Computed values

Task: estimate the r²SCAN, harmonic result for Na2InAlS4 (space group I-4, #82).
Answer: lowest optical phonon frequency ω_opt(Γ) in r2SCAN (< 0 if imaginary) 93 1/cm, r2SCAN frequency of the highest-lying Γ phonon before the LO-TO correction 444 1/cm, r2SCAN frequency of the softest cell-doubling mode (imaginary shown as negative) 28 1/cm, frequency of the leading phonon instability in r²SCAN (negative, 0 if no mode is unstable) 0 1/cm, maximum phonon frequency (r2SCAN) 485 1/cm and average phonon frequency (r2SCAN) 211 1/cm

Task: estimate the r²SCAN, harmonic result for BeGaON (space group Pca21).
Answer: lowest optical phonon frequency ω_opt(Γ) in r2SCAN (< 0 if imaginary) 172 1/cm, r2SCAN frequency of the highest-lying Γ phonon before the LO-TO correction 870 1/cm, r2SCAN frequency of the softest cell-doubling mode (imaginary shown as negative) 100 1/cm, frequency of the leading phonon instability in r²SCAN (negative, 0 if no mode is unstable) 0 1/cm, maximum phonon frequency (r2SCAN) 976 1/cm and average phonon frequency (r2SCAN) 496 1/cm

Task: estimate the r²SCAN+rVV10, harmonic result for SrSn3S4 (space group R-3m, #166).
Answer: lowest optical phonon frequency ω_opt(Γ) in r2SCAN (< 0 if imaginary) -37 1/cm, r2SCAN frequency of the highest-lying Γ phonon before the LO-TO correction 255 1/cm, r2SCAN frequency of the softest cell-doubling mode (imaginary shown as negative) -84 1/cm, frequency of the leading phonon instability in r²SCAN (negative, 0 if no mode is unstable) -84 1/cm and maximum phonon frequency (r2SCAN) 274 1/cm

Q: What does r²SCAN+rVV10, harmonic give for Tb5GeTe4 (space group C2/m, #12) (element: Te)?
A: The lowest optical phonon frequency ω_opt(Γ) in r2SCAN (< 0 if imaginary) is 57 1/cm, the r2SCAN frequency of the highest-lying Γ phonon before the LO-TO correction is 206 1/cm, the r2SCAN frequency of the softest cell-doubling mode (imaginary shown as negative) is 35 1/cm, the frequency of the leading phonon instability in r²SCAN (negative, 0 if no mode is unstable) is 0 1/cm, the maximum phonon frequency (r2SCAN) is 206 1/cm and the average phonon frequency (r2SCAN) is 111 1/cm.

Q: What does r²SCAN+rVV10, harmonic give for zinc-blende AlAs (space group F-43m) (element: Al)?
A: The lowest optical phonon frequency ω_opt(Γ) in r2SCAN (< 0 if imaginary) is 360 1/cm, the r2SCAN frequency of the highest-lying Γ phonon before the LO-TO correction is 360 1/cm, the r2SCAN frequency of the softest cell-doubling mode (imaginary shown as negative) is 77 1/cm, the frequency of the leading phonon instability in r²SCAN (negative, 0 if no mode is unstable) is 0 1/cm, the maximum phonon frequency (r2SCAN) is 401 1/cm and the average phonon frequency (r2SCAN) is 241 1/cm.
In experiments on it, the highest zone-centre phonon is 363 cm⁻¹ (zinc blende, Raman).

Q: What does r²SCAN, harmonic give for Mn3Co3Ga2 (space group R3m, #160)?
A: The lowest optical phonon frequency ω_opt(Γ) in r2SCAN (< 0 if imaginary) is 131 1/cm, the r2SCAN frequency of the highest-lying Γ phonon before the LO-TO correction is 283 1/cm, the r2SCAN frequency of the softest cell-doubling mode (imaginary shown as negative) is 69 1/cm, the frequency of the leading phonon instability in r²SCAN (negative, 0 if no mode is unstable) is 0 1/cm, the maximum phonon frequency (r2SCAN) is 297 1/cm and the average phonon frequency (r2SCAN) is 207 1/cm.

Q: What does r²SCAN, harmonic give for Zr8Al (space group I4/mmm, #139)?
A: The lowest optical phonon frequency ω_opt(Γ) in r2SCAN (< 0 if imaginary) is 83 1/cm, the r2SCAN frequency of the highest-lying Γ phonon before the LO-TO correction is 260 1/cm, the r2SCAN frequency of the softest cell-doubling mode (imaginary shown as negative) is 61 1/cm, the frequency of the leading phonon instability in r²SCAN (negative, 0 if no mode is unstable) is 0 1/cm, the maximum phonon frequency (r2SCAN) is 268 1/cm and the average phonon frequency (r2SCAN) is 138 1/cm.

Task: estimate the r²SCAN, harmonic result for Sc2ZnN (space group Cmcm, #63) (element: Zn).
Answer: lowest optical phonon frequency ω_opt(Γ) in r2SCAN (< 0 if imaginary) 92 1/cm, r2SCAN frequency of the highest-lying Γ phonon before the LO-TO correction 482 1/cm, r2SCAN frequency of the softest cell-doubling mode (imaginary shown as negative) 23 1/cm, frequency of the leading phonon instability in r²SCAN (negative, 0 if no mode is unstable) 0 1/cm, maximum phonon frequency (r2SCAN) 527 1/cm and average phonon frequency (r2SCAN) 267 1/cm

Q: What does r²SCAN, harmonic give for BaTe4O9 (space group C2/c, #15)?
A: The lowest optical phonon frequency ω_opt(Γ) in r2SCAN (< 0 if imaginary) is 21 1/cm, the r2SCAN frequency of the highest-lying Γ phonon before the LO-TO correction is 792 1/cm, the r2SCAN frequency of the softest cell-doubling mode (imaginary shown as negative) is 11 1/cm, the frequency of the leading phonon instability in r²SCAN (negative, 0 if no mode is unstable) is 0 1/cm, the maximum phonon frequency (r2SCAN) is 793 1/cm and the average phonon frequency (r2SCAN) is 314 1/cm.

Task: estimate the r²SCAN, harmonic result for LaTmO3 (space group Pnma).
Answer: lowest optical phonon frequency ω_opt(Γ) in r2SCAN (< 0 if imaginary) 77 1/cm, r2SCAN frequency of the highest-lying Γ phonon before the LO-TO correction 636 1/cm, r2SCAN frequency of the softest cell-doubling mode (imaginary shown as negative) 37 1/cm, frequency of the leading phonon instability in r²SCAN (negative, 0 if no mode is unstable) 0 1/cm, maximum phonon frequency (r2SCAN) 636 1/cm and average phonon frequency (r2SCAN) 275 1/cm

Q: What does r²SCAN, harmonic give for ordered Mg0.25Hg0.75Te (space group P-43m, #215)?
A: The lowest optical phonon frequency ω_opt(Γ) in r2SCAN (< 0 if imaginary) is 15 1/cm, the r2SCAN frequency of the highest-lying Γ phonon before the LO-TO correction is 242 1/cm, the r2SCAN frequency of the softest cell-doubling mode (imaginary shown as negative) is 18 1/cm, the frequency of the leading phonon instability in r²SCAN (negative, 0 if no mode is unstable) is 0 1/cm, the maximum phonon frequency (r2SCAN) is 251 1/cm and the average phonon frequency (r2SCAN) is 100 1/cm.

Q: What does r²SCAN, harmonic give for Ra4ZrO6 (space group R-3c, #167)?
A: The lowest optical phonon frequency ω_opt(Γ) in r2SCAN (< 0 if imaginary) is 36 1/cm, the r2SCAN frequency of the highest-lying Γ phonon before the LO-TO correction is 555 1/cm, the r2SCAN frequency of the softest cell-doubling mode (imaginary shown as negative) is 31 1/cm, the frequency of the leading phonon instability in r²SCAN (negative, 0 if no mode is unstable) is 0 1/cm, the maximum phonon frequency (r2SCAN) is 559 1/cm and the average phonon frequency (r2SCAN) is 214 1/cm.

Q: What does r²SCAN+rVV10, harmonic give for Bi2S3 (space group R-3m)?
A: The lowest optical phonon frequency ω_opt(Γ) in r2SCAN (< 0 if imaginary) is 41 1/cm, the r2SCAN frequency of the highest-lying Γ phonon before the LO-TO correction is 269 1/cm, the r2SCAN frequency of the softest cell-doubling mode (imaginary shown as negative) is 17 1/cm, the frequency of the leading phonon instability in r²SCAN (negative, 0 if no mode is unstable) is 0 1/cm, the maximum phonon frequency (r2SCAN) is 270 1/cm and the average phonon frequency (r2SCAN) is 149 1/cm.

Q: What does r²SCAN+rVV10, harmonic give for CuCd2InS4 (space group I-42m)?
A: The lowest optical phonon frequency ω_opt(Γ) in r2SCAN (< 0 if imaginary) is 59 1/cm, the r2SCAN frequency of the highest-lying Γ phonon before the LO-TO correction is 311 1/cm, the r2SCAN frequency of the softest cell-doubling mode (imaginary shown as negative) is 40 1/cm, the frequency of the leading phonon instability in r²SCAN (negative, 0 if no mode is unstable) is 0 1/cm, the maximum phonon frequency (r2SCAN) is 327 1/cm and the average phonon frequency (r2SCAN) is 184 1/cm.

Task: estimate the r²SCAN, harmonic result for Ti4CuGa5 (space group P4/m, #83).
Answer: lowest optical phonon frequency ω_opt(Γ) in r2SCAN (< 0 if imaginary) 89 1/cm, r2SCAN frequency of the highest-lying Γ phonon before the LO-TO correction 279 1/cm, r2SCAN frequency of the softest cell-doubling mode (imaginary shown as negative) 71 1/cm, frequency of the leading phonon instability in r²SCAN (negative, 0 if no mode is unstable) 0 1/cm, maximum phonon frequency (r2SCAN) 299 1/cm and average phonon frequency (r2SCAN) 183 1/cm

Task: estimate the r²SCAN, harmonic result for Li2PbGeS4 (space group I-42m).
Answer: lowest optical phonon frequency ω_opt(Γ) in r2SCAN (< 0 if imaginary) 13 1/cm, r2SCAN frequency of the highest-lying Γ phonon before the LO-TO correction 391 1/cm, r2SCAN frequency of the softest cell-doubling mode (imaginary shown as negative) -8 1/cm, frequency of the leading phonon instability in r²SCAN (negative, 0 if no mode is unstable) -18 1/cm and maximum phonon frequency (r2SCAN) 440 1/cm

Q: What does r²SCAN, harmonic give for zircon-type ZrSiO4?
A: The lowest optical phonon frequency ω_opt(Γ) in r2SCAN (< 0 if imaginary) is 138 1/cm, the r2SCAN frequency of the highest-lying Γ phonon before the LO-TO correction is 1011 1/cm, the r2SCAN frequency of the softest cell-doubling mode (imaginary shown as negative) is 101 1/cm, the frequency of the leading phonon instability in r²SCAN (negative, 0 if no mode is unstable) is 0 1/cm, the maximum phonon frequency (r2SCAN) is 1107 1/cm and the average phonon frequency (r2SCAN) is 477 1/cm.
In experiments on it, the highest zone-centre phonon is 1008 cm⁻¹ (zircon, tetragonal, Raman spectroscopy).

Q: What does r²SCAN, harmonic give for BiAl(BO3)2 (space group R-3, #148)?
A: The lowest optical phonon frequency ω_opt(Γ) in r2SCAN (< 0 if imaginary) is 120 1/cm, the r2SCAN frequency of the highest-lying Γ phonon before the LO-TO correction is 1264 1/cm, the r2SCAN frequency of the softest cell-doubling mode (imaginary shown as negative) is 61 1/cm, the frequency of the leading phonon instability in r²SCAN (negative, 0 if no mode is unstable) is 0 1/cm, the maximum phonon frequency (r2SCAN) is 1387 1/cm and the average phonon frequency (r2SCAN) is 538 1/cm.

Task: estimate the r²SCAN, harmonic result for CuTaO3 (space group R-3c, #167).
Answer: lowest optical phonon frequency ω_opt(Γ) in r2SCAN (< 0 if imaginary) 37 1/cm, r2SCAN frequency of the highest-lying Γ phonon before the LO-TO correction 847 1/cm, r2SCAN frequency of the softest cell-doubling mode (imaginary shown as negative) -16 1/cm, frequency of the leading phonon instability in r²SCAN (negative, 0 if no mode is unstable) -16 1/cm and maximum phonon frequency (r2SCAN) 847 1/cm

Task: estimate the r²SCAN+rVV10, harmonic result for Bi8S3 (space group R-3m, #166).
Answer: lowest optical phonon frequency ω_opt(Γ) in r2SCAN (< 0 if imaginary) 18 1/cm, r2SCAN frequency of the highest-lying Γ phonon before the LO-TO correction 237 1/cm, r2SCAN frequency of the softest cell-doubling mode (imaginary shown as negative) -43 1/cm, frequency of the leading phonon instability in r²SCAN (negative, 0 if no mode is unstable) -43 1/cm and maximum phonon frequency (r2SCAN) 237 1/cm

Task: estimate the r²SCAN+rVV10, harmonic result for ordered Hg0.75Zn0.25Te (space group I-42m, #121).
Answer: lowest optical phonon frequency ω_opt(Γ) in r2SCAN (< 0 if imaginary) 17 1/cm, r2SCAN frequency of the highest-lying Γ phonon before the LO-TO correction 176 1/cm, r2SCAN frequency of the softest cell-doubling mode (imaginary shown as negative) 13 1/cm, frequency of the leading phonon instability in r²SCAN (negative, 0 if no mode is unstable) 0 1/cm, maximum phonon frequency (r2SCAN) 181 1/cm and average phonon frequency (r2SCAN) 95 1/cm

Q: What does r²SCAN, harmonic give for PbHf(BO3)2 (space group R-3, #148)?
A: The lowest optical phonon frequency ω_opt(Γ) in r2SCAN (< 0 if imaginary) is 71 1/cm, the r2SCAN frequency of the highest-lying Γ phonon before the LO-TO correction is 1250 1/cm, the r2SCAN frequency of the softest cell-doubling mode (imaginary shown as negative) is 38 1/cm, the frequency of the leading phonon instability in r²SCAN (negative, 0 if no mode is unstable) is 0 1/cm, the maximum phonon frequency (r2SCAN) is 1373 1/cm and the average phonon frequency (r2SCAN) is 489 1/cm.

Q: What does r²SCAN, harmonic give for Cd3BeTe4 (space group P-43m, #215)?
A: The lowest optical phonon frequency ω_opt(Γ) in r2SCAN (< 0 if imaginary) is 38 1/cm, the r2SCAN frequency of the highest-lying Γ phonon before the LO-TO correction is 383 1/cm, the r2SCAN frequency of the softest cell-doubling mode (imaginary shown as negative) is 33 1/cm, the frequency of the leading phonon instability in r²SCAN (negative, 0 if no mode is unstable) is 0 1/cm, the maximum phonon frequency (r2SCAN) is 396 1/cm and the average phonon frequency (r2SCAN) is 136 1/cm.

Q: What does r²SCAN, harmonic give for B2 RuAl (space group Pm-3m) (element: Ru)?
A: The lowest optical phonon frequency ω_opt(Γ) in r2SCAN (< 0 if imaginary) is 323 1/cm, the r2SCAN frequency of the highest-lying Γ phonon before the LO-TO correction is 323 1/cm, the r2SCAN frequency of the softest cell-doubling mode (imaginary shown as negative) is 110 1/cm, the frequency of the leading phonon instability in r²SCAN (negative, 0 if no mode is unstable) is 0 1/cm, the maximum phonon frequency (r2SCAN) is 359 1/cm and the average phonon frequency (r2SCAN) is 239 1/cm.

Task: estimate the r²SCAN, harmonic result for Rb2PdCl3F (space group Amm2, #38).
Answer: lowest optical phonon frequency ω_opt(Γ) in r2SCAN (< 0 if imaginary) 68 1/cm, r2SCAN frequency of the highest-lying Γ phonon before the LO-TO correction 432 1/cm, r2SCAN frequency of the softest cell-doubling mode (imaginary shown as negative) 18 1/cm, frequency of the leading phonon instability in r²SCAN (negative, 0 if no mode is unstable) 0 1/cm, maximum phonon frequency (r2SCAN) 452 1/cm and average phonon frequency (r2SCAN) 152 1/cm

Q: What does r²SCAN+rVV10, harmonic give for Sr2SnBi2 (space group Immm, #71)?
A: The lowest optical phonon frequency ω_opt(Γ) in r2SCAN (< 0 if imaginary) is 46 1/cm, the r2SCAN frequency of the highest-lying Γ phonon before the LO-TO correction is 133 1/cm, the r2SCAN frequency of the softest cell-doubling mode (imaginary shown as negative) is -23 1/cm, the frequency of the leading phonon instability in r²SCAN (negative, 0 if no mode is unstable) is -23 1/cm and the maximum phonon frequency (r2SCAN) is 136 1/cm.

Task: estimate the r²SCAN, harmonic result for Co3Be2B (space group Cmcm, #63).
Answer: lowest optical phonon frequency ω_opt(Γ) in r2SCAN (< 0 if imaginary) 89 1/cm, r2SCAN frequency of the highest-lying Γ phonon before the LO-TO correction 958 1/cm, r2SCAN frequency of the softest cell-doubling mode (imaginary shown as negative) 51 1/cm, frequency of the leading phonon instability in r²SCAN (negative, 0 if no mode is unstable) 0 1/cm, maximum phonon frequency (r2SCAN) 965 1/cm and average phonon frequency (r2SCAN) 370 1/cm

Q: What does r²SCAN, harmonic give for V5P2N (space group Pbam, #55) (element: V)?
A: The lowest optical phonon frequency ω_opt(Γ) in r2SCAN (< 0 if imaginary) is 102 1/cm, the r2SCAN frequency of the highest-lying Γ phonon before the LO-TO correction is 647 1/cm, the r2SCAN frequency of the softest cell-doubling mode (imaginary shown as negative) is 68 1/cm, the frequency of the leading phonon instability in r²SCAN (negative, 0 if no mode is unstable) is 0 1/cm, the maximum phonon frequency (r2SCAN) is 647 1/cm and the average phonon frequency (r2SCAN) is 316 1/cm.

Task: estimate the r²SCAN, harmonic result for ZrCuSiAs (space group P4/nmm, #129).
Answer: lowest optical phonon frequency ω_opt(Γ) in r2SCAN (< 0 if imaginary) 101 1/cm, r2SCAN frequency of the highest-lying Γ phonon before the LO-TO correction 327 1/cm, r2SCAN frequency of the softest cell-doubling mode (imaginary shown as negative) 54 1/cm, frequency of the leading phonon instability in r²SCAN (negative, 0 if no mode is unstable) 0 1/cm, maximum phonon frequency (r2SCAN) 331 1/cm and average phonon frequency (r2SCAN) 197 1/cm

Task: estimate the r²SCAN, harmonic result for AgBTeS (space group Cc, #9).
Answer: lowest optical phonon frequency ω_opt(Γ) in r2SCAN (< 0 if imaginary) 38 1/cm, r2SCAN frequency of the highest-lying Γ phonon before the LO-TO correction 637 1/cm, r2SCAN frequency of the softest cell-doubling mode (imaginary shown as negative) -4 1/cm and maximum phonon frequency (r2SCAN) 658 1/cm

Task: estimate the r²SCAN, harmonic result for AuScS2 (space group R-3m).
Answer: lowest optical phonon frequency ω_opt(Γ) in r2SCAN (< 0 if imaginary) 77 1/cm, r2SCAN frequency of the highest-lying Γ phonon before the LO-TO correction 416 1/cm, r2SCAN frequency of the softest cell-doubling mode (imaginary shown as negative) 20 1/cm, frequency of the leading phonon instability in r²SCAN (negative, 0 if no mode is unstable) 0 1/cm, maximum phonon frequency (r2SCAN) 429 1/cm and average phonon frequency (r2SCAN) 202 1/cm

Q: What does r²SCAN+D4, harmonic give for germanium disulphide (space group P4_2/nmc, #137)?
A: The lowest optical phonon frequency ω_opt(Γ) in r2SCAN (< 0 if imaginary) is 39 1/cm, the r2SCAN frequency of the highest-lying Γ phonon before the LO-TO correction is 463 1/cm, the r2SCAN frequency of the softest cell-doubling mode (imaginary shown as negative) is 20 1/cm, the frequency of the leading phonon instability in r²SCAN (negative, 0 if no mode is unstable) is 0 1/cm, the maximum phonon frequency (r2SCAN) is 464 1/cm and the average phonon frequency (r2SCAN) is 241 1/cm.